First-principles data

Co3Pt5 intermetallic (P4/mmm), (110) face, 3.8 Å slab by DFT (PBEsol) → surface energy 2.50 J/m2
scheelite EuVO4(001) surface, 5.7 Å slab by DFT (PBEsol) → largest spin moment on one atom 6.067 μB
TaRu3IrCo3 (P-4m2) by hybrid DFT (HSE06) → density of states within about 0.4 eV of the Fermi level 0.660 states/eV per atom
Ba2NH (R3m), neutral Ba vacancy (site 1 of 2), 28-atom cell by DFT (PBEsol) → net spin moment of the cell 2 μB, largest spin moment on one atom 0.245 μB
Rh7Sn (Fm-3m) by DFT (r2SCAN) → lattice constant a 7.718 Å
AgGaTe2 (silver gallium telluride) (P2_1/c) by hybrid DFT (HSE06) → calculated smallest direct gap 1.303 eV; vs expt.: AgGaTe2 (I-42d): band gap 1.15 eV
MgSc4In3 intermetallic (Pmma), neutral vacancy on the indium sublattice (VIn) (site 3 of 3), calculated in a cell of 32 atoms by MS1 → density of states within about 0.4 eV of the Fermi level 0.830 states/eV per atom
Rh5Ge3 (rhodium germanide) (Pbam) by optPBE-vdW (remark: doubtful: it includes the strain energy of another functional's geometry) → formation energy -0.40 eV/atom
Zr2RhAu6 intermetallic (C2/m), (010) face, 7.7 Å slab by hybrid DFT (HSE06) → work function 4.44 eV
Ta3W2Mo (P2/m), (100) surface, 11.2 Å film by hybrid DFT (HSE06) → work function 3.82 eV
Ti3N (titanium nitride) (R-3c), (10-10) face, 4.4 Å slab by DFT (PBEsol) → work function 3.35 eV
Cu2In2Sb (C2/m) by DFT (PBEsol) → calculated band gap 0.00 eV
MoCr (Pm-3m), (110) surface, 8.4 Å film by MS-PBEl → work function 4.56 eV
Hf4NbC2N3 (Cm), Cl substituting for C (site 1 of 2), 1 in 6 by r2SCAN+SOC (remark: doubtful: it includes the strain energy of another functional's geometry) → substitution energy 3.35 eV
SrCa2WN4 (strontium calcium tungsten nitride) (Pmn2_1) by DFT (r2SCAN) → lattice constant a 7.799 Å, lattice constant b 6.479 Å, lattice constant c 5.545 Å
Ca2Pd5PtAl4 intermetallic (Cmmm) by DFT (r2SCAN) → calculated band gap 0.00 eV
BiTe2 (bismuth telluride) (C2/m), 2D sheet, thickness of 3 layers by HSE06+D3(BJ) (remark: doubtful) → mean electron effective mass 0.39 m_e
Ag2Al intermetallic (P2/m) by PET-MAD-S 1.6 (machine-learned potential) → volume 16.5 Å³/atom
CuBiS2 (copper bismuth sulfide) (R-3m), (11-20) face, 4.2 Å slab by DFT (r2SCAN) → electron affinity 3.10 eV
KLiS (potassium lithium sulfide) (P6_3/mmc), (11-20) face, 4.2 Å slab by hybrid DFT (HSE06) → surface energy 0.41 J/m2
CaNi2Ga (C2/m), Ti substituting for Ca (20-fold site), 1 in 9 by hybrid DFT (HSE06) → density of states within about 0.4 eV of the Fermi level 0.369 states/eV per atom, spin polarisation near the Fermi level 3.13 %, net spin moment of the cell 1.629 μB, largest spin moment on one atom 1.422 μB
Cs2K2Mg4Sb3As (I4mm) by DFT (PBEsol) → mean electron effective mass 0.15 m_e
NbWB (niobium tungsten boride) (Cmcm), (001) face, 4.7 Å slab by PBEsol+DMFT → largest lasting moment of a d shell in the paramagnet 0.064 μB, largest instantaneous moment of a d shell 1.700 μB, mass enhancement of the quasiparticles 1.040
Mo3Si4 (molybdenum silicide) (I4/mmm), neutral silicon-on-molybdenum antisite (SiMo) (14-fold site), 35-atom cell, Si-rich growth conditions by DFT (r2SCAN) → formation energy 1.60 eV
Sc5SnBi4 intermetallic (I4/m), (110) face, 13.2 Å slab by DFT (r2SCAN) → density of states within about 0.2 eV of the Fermi level 0.380 states/eV per atom
Y6MoO12 (yttrium molybdenum oxide) (R-3), hafnium at the yttrium position (HfY), sublattice concentration 1/12 by hybrid DFT (HSE06) (remark: doubtful: two programs disagree under PBEsol) → largest spin moment on one atom 0.602 μB
CsUCuS3 (cesium uranium copper sulfide) (Cmcm), nitrogen at the sulfur position (NS) (6-fold site), sublattice concentration 1/18 by optB88-vdW → density of states within about 0.4 eV of the Fermi level 0.757 states/eV per atom, spin polarisation near the Fermi level 95.01 %, net spin moment of the cell 11 μB, largest spin moment on one atom 2.003 μB
BaSrAu4 (Immm), (100) surface, 9.5 Å film by r2SCAN+SOC → calculated band gap 0.00 eV
Sr2Cu intermetallic (C2/m), (010) face, 6.4 Å slab by hybrid DFT (HSE06) (remark: doubtful: it includes the strain energy of another functional's geometry) → surface energy 0.50 J/m2
CoNi2Au3Sn6 intermetallic (C2/m), (100) face, 12.7 Å slab by HSE03 → density of states within about 0.2 eV of the Fermi level 0.469 states/eV per atom
CdHg4SSe4(010) surface (Imm2), 6.5 Å slab by DFT (LDA) → electron affinity 4.47 eV
Sr3LaPd4As4 (strontium lanthanum palladium arsenide) (C2/m) by vdW-DF (remark: doubtful: it includes the strain energy of another functional's geometry) → formation energy -1.05 eV/atom